Computed values

Within r²SCAN+D3(BJ), ordered W0.5Mo0.5S1.5Se0.5 [Cm, monoclinic] (applied [001]–[010] shear of +2.25%) is found to have a mean nearest-neighbor separation of 2.414 Å, a minimum distance from Mo to its nearest neighbors of 2.393 Å and a longest Mo bond length in the first coordination shell of 2.528 Å.

Within GW (G0W0@PBE), Mg3 S1 Te2 [P3m1, trigonal] is found to have a calculated band-gap energy of 2.88 eV.

Within PET-MAD-S 1.6 (machine-learned potential), ordered AlP0.25As0.75 [R3m, rhombohedral] (remark: without LO-TO splitting) is found to have a highest phonon wavenumber at q = 0 (without LO–TO splitting) of 440 1/cm.

Co1 Ni1 Si4 [C2/m, monoclinic] (+0.75% equibiaxial strain in (001)) was studied in SevenNet-l3i5 (machine-learned potential), where its cell volume per atom equals 13.0 Å³/atom.

Within r²SCAN+D3(BJ), ordered ZnSn0.5Ge0.5N2 [Pc, monoclinic] is found to have a calculated smallest valence-to-conduction band gap at the same k-point of 1.331 eV.

Within DFT-LDA, 1T-hafnium diselenide [P-3m1, trigonal] (+3% biaxial strain in (0001), no Poisson relaxation) is found to have a calculated smallest valence-to-conduction band gap at the same k-point of 1.073 eV. In experiments on unstrained HfSe2 (1T, P-3m1), the smallest direct gap is 2.02 eV (reflectivity).

Within HSE06 hybrid DFT, Au6 Cd1 Se6 Zr1 [R3, rhombohedral] (-0.75% equibiaxial strain in (0001)) is found to have a calculated smallest valence-to-conduction band gap at the same k-point of 1.314 eV.

An isolated sheet of Bi1 Sb1 Sn1 Te4 (+3% in-plane biaxial strain) was studied in PET-OMAD-S (machine-learned potential), where its strain-induced change in total energy equals 9.389 meV/atom and its mean normal membrane stress (tension positive) equals 2.067 N/m.